{"formula": "MgBe7", "sg": "P-6m2", "xc": "DFT-PBEsol", "maximum zone-centre vibrational frequency of the computational cell [1/cm]": 610.3}
{"formula": "rock-salt zirconium(IV) carbide", "sg": "Fm-3m", "xc": "DFT-PBEsol", "mean density of states in a window of roughly ±0.4 eV centred on E_F [states/eV per atom]": 0.152, "Hill shear modulus [GPa]": 171.4, "Young's modulus E in the Hill approximation [GPa]": 414.2, "elastic stiffness constant C11 [GPa]": 501.0, "elastic stiffness constant C12 [GPa]": 104.7, "elastic stiffness constant C44 [GPa]": 155.5, "observed": "shear modulus 166 GPa (isotropic average), Young's modulus 407 GPa (cubic, polycrystal, 293 K), C11 472 GPa (single crystal, 298 K, carbon-deficient, ZrC0.89 to ZrC0.94), C12 98.7 GPa (cubic, single crystal, 298 K), C44 159.3 GPa (rock salt, single crystal)"}
{"formula": "rock-salt strontium monotelluride", "sg": "Fm-3m", "case": "+1.2% biaxial strain in the (110) plane", "xc": "DFT (LDA)", "remark": "doubtful", "CBM effective mass [m0]": 0.29}
{"formula": "D022 titanium trialuminide", "sg": "I4/mmm", "case": "at 6 GPa", "xc": "DFT-PBEsol", "mean density of states in a window of roughly ±0.2 eV centred on E_F [states/eV per atom]": 0.413, "mean Fermi velocity ⟨v_F⟩ [10⁵ m/s]": 4.741, "direction-averaged Drude plasma frequency [eV]": 4.343, "Drude ħω_p (ab-plane component) [eV]": 4.463, "ω_p ∥ c [eV]": 4.095, "bulk resistivity × MFP, directional mean [10⁻¹⁶ Ω m²]": 14.01}
{"formula": "calcium carbodiimide", "sg": "R-3m", "xc": "HSE06@PBE", "computed band gap [eV]": 4.8}
{"formula": "Ti", "sg": "Fm-3m", "xc": "DFT-r2SCAN", "bulk resistivity at room temperature [uOhm cm]": 40, "observed": "Ti (P63/mmc): resistivity 43.1 μΩ cm (295 K, ideal resistivity)"}
{"formula": "Ta2Si", "sg": "I4/mcm", "xc": "DFT-r2SCAN", "mean density of states in a window of roughly ±0.2 eV centred on E_F [states/eV per atom]": 0.506}
{"formula": "vacancy-ordered double perovskite cesium hexachlorotungstate(IV)", "xc": "WC", "remark": "doubtful: it includes the strain energy of another functional's geometry", "E_form [eV per atom]": -1.4, "observed": "formation enthalpy -1446 kJ/mol (298 K, combustion calorimetry)"}
{"formula": "MgZnSe2", "sg": "R-3m", "xc": "GLLB-SC", "remark": "doubtful", "hole effective mass m_h* harmonically averaged over directions [m0]": 0.583}
{"formula": "Ca2NH", "sg": "R-3m", "xc": "DFT-PBEsol", "Hill shear modulus [GPa]": 40.86, "Young's modulus E in the Hill approximation [GPa]": 98.43, "elastic stiffness constant C11 [GPa]": 143.8, "elastic stiffness constant C12 [GPa]": 34.20, "elastic stiffness constant C13 [GPa]": 22.18}
{"formula": "Al3NP2", "sg": "P3m1", "case": "-0.8% biaxial strain in the (11-20) plane", "xc": "PBEsol+D3(BJ)", "energy relative to the unstrained structure [meV per atom]": 1.427, "mean in-plane normal stress in the tension-positive convention [GPa]": -1.764}
{"formula": "Ti2CAl MAX phase", "sg": "P63/mmc", "xc": "PET-MAD-S 1.6 (machine-learned potential)", "E_form [eV per atom]": -0.8}
{"formula": "HfSiS", "sg": "P4/nmm", "xc": "PET-OMAD-S (machine-learned potential)", "elastic stiffness constant C44 [GPa]": 82.46, "Poisson's ratio (Hill)": 0.237, "longitudinal sound speed in the polycrystalline material [km/s]": 5.565, "shear sound speed (polycrystalline) [km/s]": 3.266, "Θ_D (elastic) [K]": 426.0}
{"formula": "GeSiC2", "sg": "P-4m2", "xc": "vdW-DF-cx", "hole effective mass m_h* harmonically averaged over directions [m0]": 0.407}
{"formula": "lime (CaO)", "case": "at 12 GPa", "xc": "PET-OMAD-S (machine-learned potential)", "remark": "without LO-TO splitting", "ω_max(Γ) [1/cm]": 331, "observed": "CaO (Fm-3m) at ambient pressure: highest zone-centre phonon 295 cm⁻¹ (infrared dielectric response)"}
{"formula": "NbRhCo2", "sg": "P4/mmm", "xc": "MACE-MPA-0 (machine-learned potential)", "elastic stiffness constant C44 [GPa]": 144.2, "Poisson's ratio (Hill)": 0.303, "longitudinal sound speed in the polycrystalline material [km/s]": 6.329, "shear sound speed (polycrystalline) [km/s]": 3.363, "Θ_D (elastic) [K]": 474.0}